| Formula | Symmetry | Case | Functional | Remark | Calculated bandgap energy [eV] | measured |
|---|---|---|---|---|---|---|
| BaSrSeSO<sub>8</sub> | P3m1, trigonal | -0.5% biaxial strain parallel to (10-10) | HSE | - | 6.22 | - |
| MgZn5TeSSe4 | Cm, monoclinic | - | HSE | - | 1.88 | - |
| MgPd2Cd3 | P6/mmm | - | HSE | - | 0.00 | - |
| BaPdZn<sub>3</sub> | I4mm, tetragonal | - | GGA-PBEsol | - | 0.00 | - |
| In2GaP3 | I-4m2 | at 2 GPa | r2SCANh | - | 1.89 | - |
| Ga<sub>2</sub>InAsSb<sub>2</sub> | Imm2, orthorhombic | - | AM05 | - | 0.00 | - |
| Ag<sub>2</sub>HSeI | P2<sub>1</sub>/m, monoclinic | lattice fixed to that of K<sub>2</sub>HSeI | HSE | doubtful: a control may not isolate what it is meant to, or may not be quite as described | 2.30 | - |
| NaYOsH6 | F-43m | - | DD-RSH-CAM | - | 5.00 | - |
| BaSrAuGe | R3m | on the lattice of BaSrCuGe | GGA-PBEsol | - | 0.00 | - |
| tetragonal perovskite SrRuO<sub>3</sub> | I4/mcm, tetragonal | +1% biaxial strain parallel to (110) | HSE | - | 0.00 | unstrained SrRuO3 (Pnma): band gap 0 eV (a metal, no gap) |
| La<sub>2</sub>PdZnO<sub>6</sub> | R-3, rhombohedral | - | r²SCAN | - | 1.80 | - |
| Au2Br3Cl | Pm | at 4 GPa | HSE06+D3(BJ) | doubtful: the run may have ended in a false, metastable or unconverged electronic or spin state | 0.00 | - |
| BiSbGeO<sub>5</sub> | Cm, monoclinic | uniaxial strain ε = +0.8% along [001] | AM05 | - | 2.32 | - |
| B2 FeAl | - | - | mTASK | - | 0.00 | band gap 0 eV (metallic, no gap) |
| TiVP | P-62m, hexagonal | - | r²SCAN | - | 0.00 | - |
| Be<sub>5</sub>Pt | F-43m, cubic | - | GGA-PBEsol | - | 0.15 | - |